When the (010) surface of Cd2HgTe3 (Pmn2_1, no. 31) (13.8 Å slab) is calculated with LDA, the E_vac − E_VBM is 5.36 eV.

When the (001) surface of Pb2SSe (P4/nmm) (12.3 Å film) is calculated with TASK, the E_vac − E_VBM is 4.42 eV.

We ran r2SCAN+SOC on a neutral vacancy on the Sr sublattice in SrMg6Sn2 (P4/mmm, no. 123) (36-site supercell) and found that its electronic density of states near the Fermi level (within about 0.4 eV) is 0.317 states/eV per atom.

When DyIr2Si2 (I4/mmm) is calculated with r2SCAN+SOC, the electronic density of states near the Fermi level (within about 0.2 eV) is 0.482 states/eV per atom, the largest single-site spin moment (m_max) is 4.560 μ_B and the maximum on-site orbital magnetic moment (absolute value) is 0.811 μ_B. When it is measured, the ordered moment is 10 μB (for Dy, neutron diffraction and Mössbauer study).

We ran OFR2 on a sheet of Lu2CAt2 (P-3m1) (1 layer) and found that its computed minimum direct band gap is 1.123 eV.

We ran HSE06 on SnSi3O8 (P-4m2, no. 115) (remark: doubtful: the cell and its end members may not have kept one structure) and found that its formation energy referenced to the Fd-3m phases of SiO2 and SnO2 is 32.51 meV per atom.

We ran HSE12s+SOC on the (11-20) surface of CaAl2Si2-type BaMg2As2 (6.7 Å slab) (remark: doubtful: it includes the strain energy of another functional's geometry) and found that its surface energy per unit area is 0.74 J/m2.

When the (001) surface of CaMgAuAl (C2/m, no. 12) (7.6 Å slab) is calculated with MACE-MPA-0 (machine-learned potential), the surface energy per unit area is 0.82 J/m2.